[MEAM (force field)] B1 titanium(IV) carbide, biaxial ε_∥ = +2%, (111) plane: lowest optical phonon at the zone centre (negative if imaginary) = 683.6 cm⁻¹
[GW (G₀W₀@PBEsol)] laurite (ruthenium(IV) sulfide): theoretical band gap = 0.6 eV; vs measured: band gap 1.3 eV (indirect)
[DFT-r2SCAN] palladium: volume = 15 Å³/atom; vs measured: volume 14.71 Å³/atom (diffraction)
[GLLB-SC] PbCd2ZnSe4 (space group P3m1), pressure: 1.5 GPa: theoretical band gap = 2.1 eV
[DFT-PBE] Sn2CdZnO4 (space group P4/mmm): volume = 15 Å³/atom
[HSEsol] GaBP2 (space group R3m): theoretical smallest direct gap = 2.023 eV
[DFT-PBEsol] MoPt2-type VNi2, uniaxially strained by +1% along [100] (remark: without LO-TO splitting): top optical phonon = 275 cm-1
[DFT-PBEsol] hafnium titanate (space group Pc): energy of formation = -3.4 eV/atom; vs measured: HfTiO4 (orthorhombic alpha-PbO2 type, disordered, Pbcn): formation enthalpy -2034 kJ/mol, or -3.513 eV/atom (powder, 298 K, oxide-melt solution calorimetry with tabulated oxide enthalpies)
[DFT-PBE] hexagonal BaVSe3 (space group P63/mmc), biaxial ε_∥ = -1.5%, (0001) plane: volume = 25 Å³/atom; vs measured: unstrained BaVSe3 (P63/mmc): volume 24.87 Å³/atom (diffraction)
[PBE+D3(BJ)] Pt2SSe3 (space group Cm), biaxial ε_∥ = +0.8%, (100) plane: lattice constant a = 11.47 Å, lattice constant b = 3.753 Å, lattice constant c = 6.500 Å, density = 9.488 g/cm³, mean distance to the nearest neighbour = 2.476 Å, shortest distance from S to its first shell of neighbours = 2.425 Å
[DFT-r2SCAN] MoFe (space group Cmmm): net moment = 0.0 μB/atom
[SevenNet-0 (machine-learned potential)] CaMgAsCl (space group Pmm2): energy of formation = -1.3 eV/atom
[DFT-PBE] TaCuAl2 (space group I4/mmm), +3.38% [100]/[001] shear strain: density of states within about 0.2 eV of the Fermi level = 1.115 states/eV per atom, mean Fermi velocity = 2.715 10⁵ m/s, energy relative to the unstrained cell = 3.762 meV/atom, shear stress = 2.255 GPa
[DFT-PBE] cubic GeTiO3: bulk modulus = 180 GPa
[AM05] Co2GeSi (space group P4/mmm): energy of formation = -0.4 eV/atom
[DFT-PBEsol] SnSSe, 2D sheet: theoretical band gap = 0.9 eV